Simulation summary

BeAl2O4 [P-4] | DFT-PBE | formation energy per atom: -2.8 eV atom⁻¹; vs lab value: BeAl2O4 (Pnma): formation enthalpy = -2301 kJ/mol (298 K, Kubaschewski's thermochemical tables)
rhombohedral arsenic(III) iodide | r²SCAN+D4 | total magnetic moment per atom: 0.0 μ_B/atom
holmium rhodium boride HoRh3B [Pm-3m] | DFT-PBE (remark: 4f moments left out) | total magnetic moment per atom: 0.0 μ_B/atom
BeSnP2 [I-42d] | DFT-r2SCAN | mean atomic volume: 20 Å³/atom